DFT results

* rock-salt lead(II) selenide (Fm-3m): r²SCAN calculated band gap 0.67 eV; vs measured: band gap 0.27 eV (halite)
* SnO2 (P42/nmc): GW (G₀W₀@PBE) calculated band gap 1.78 eV; vs measured: SnO2 (rutile, P42/mnm): band gap 3.8 eV (powder, UV-vis-NIR diffuse reflectance)
* monoclinic sodium hydroxide (P21/m), ε_biax = +0.75% in the (010) plane: GW (G₀W₀@PBE) calculated band gap 5.86 eV
* cubic PbTiO3 (Pm-3m), started as Pm-3m: GW (G₀W₀@PBEsol) calculated band gap 3.08 eV